| crystal | symmetry | system | method | remark | result | measured |
|---|---|---|---|---|---|---|
| NiAg3 | Pmm2 | - | DFT-PBE | doubtful | average vF 4.275 10⁵ m/s | - |
| CdZnSe2 | R3m, #160 | - | DFT-PBE | without LO-TO splitting | top zone-centre optical mode 199 cm^-1 | - |
| titanium dioxide-II | - | under uniaxial strain of +1.6% in the [001] direction | GFN1-xTB (tight binding) | - | hole eff. mass (directional harmonic avg.) 1.280 m₀; strain energy Es 1.612 meV per atom; σ_uniaxial (tensile > 0) 3.477 GPa | unstrained TiO2 (anatase, I41/amd): hole mass = 0.8 m_e (298 K) |
| Hf3SnSe2S6 | - | two-dimensional (2D) nanosheet, biaxial in-plane strain ε = +0.75% | DFT-PBEsol | - | calculated energy gap 0.0 eV | - |
| Mg2SSe | P3m1 | - | DFT-PBEsol | - | calculated energy gap 2.7 eV | - |
| PtNiGeSi | Pm, #6 | -1% (100) biaxial strain | DFT-PBEsol | doubtful | strain energy Es 2.396 meV per atom | - |
| full-Heusler Ni2MnSn | - | - | DFT-r2SCAN | - | magnetic moment per atom 1.1 μB per atom | saturation moment per atom = 1.012 μB (saturation magnetisation) |
| Ge | Ia-3 | at 2.5 GPa | DFT-PBEsol | - | D(E) averaged from about 0.2 eV below to about 0.2 eV above EF 0.208 states/eV per atom | - |
| KLaTi2O6 | Amm2, #38 | at 8 gigapascals | HSEsol | - | calculated energy gap 3.3 eV | - |
| A15 Ti3Au | - | -0.8% (001) biaxial strain | EAM (force field) | - | minimum optical phonon frequency ω_min at the Γ point (imaginary modes negative) 54.83 cm^-1 | - |
| WNi2Al | Fm-3m | - | WC | - | formation energy from the elements -0.2 eV/atom | - |
| zirconium nitride (ZrN) | P63/mmc, #194 | -0.5% (11-20) biaxial strain | DFT-PBEsol | - | D(E) averaged from about 0.2 eV below to about 0.2 eV above EF 0.259 states/eV per atom; strain energy Es 1.104 meV per atom; average in-plane stress (σxx + σyy)/2 (tensile > 0) -2.896 GPa | - |
| W2MoO9 | Cmmm | - | DFT-PBEsol | - | calculated lowest direct bandgap 1.000 eV | - |
| NaLi2F3 | I4/mmm, #139 | - | DFT-PBE | - | formation energy from the elements -2.8 eV/atom | - |
| In3Ga2AsSb4 | R3m, #160 | -0.8% (0001) biaxial strain | DFT-PBEsol | - | lattice constant a 4.405 Å; c 54.79 Å; density 5.660 g/cc; average nearest-neighbor distance ⟨dNN⟩ 2.679 Å; shortest Ga–neighbor distance in the first coordination shell 2.626 Å; longest Ga–neighbour distance in the first coordination sphere 2.679 Å | - |
| Ti3WIrCu5 | Amm2 | - | PET-MAD-S 1.6 (machine-learned potential) | - | mean atomic volume 14 A^3/atom | - |
| WMoS3Se | P3m1 | -0.5% biaxial strain in the (0001) plane | GFN1-xTB (tight binding) | - | calculated energy gap 1.4 eV | - |
| K2TaNbO6 | P4/mmm, #123 | - | WC | doubtful | hole eff. mass (directional harmonic avg.) 1.441 m₀ | - |
| CsH2PO4 | P21 | -1.6% biaxial strain in the (001) plane | DFT-r2SCAN | - | strain energy Es 1.526 meV per atom; average in-plane stress (σxx + σyy)/2 (tensile > 0) -1.085 GPa | - |
| CsB2C6 | Amm2 | - | PET-OMat-S (machine-learned potential) | - | minimum optical phonon frequency ω_min at the Γ point (imaginary modes negative) -48.58 cm^-1 | - |
| Li2DyIn | Fm-3m, #225 | - | DFT-PBE | - | density 5.707 g/cc; average nearest-neighbor distance ⟨dNN⟩ 3.019 Å; lattice constant a 6.972 Å; average distance from the Dy site to its 8 nearest neighbors 3.019 Å | - |
| FeAg3 | Pm-3m, #221 | - | DFT (LDA) | not the ground state | magnetic moment per atom 0.7 μB per atom | - |
| Cs2FI | R-3m, #166 | - | PET-MAD-S 1.6 (machine-learned potential) | - | arithmetic mean of the Voigt and Reuss shear moduli 6.53 GPa; aggregate Young's modulus Y (VRH) 17.01 GPa; C11 20.77 GPa; C12 10.41 GPa; C13 11.88 GPa; C33 19.90 GPa | - |
| Zr3Ge3N8 | R3 | - | PET-OMat-S (machine-learned potential) | - | arithmetic mean of the Voigt and Reuss shear moduli 52.96 GPa; aggregate Young's modulus Y (VRH) 138.1 GPa; C11 158.2 GPa; C12 71.35 GPa; C13 87.05 GPa; C33 301.5 GPa | - |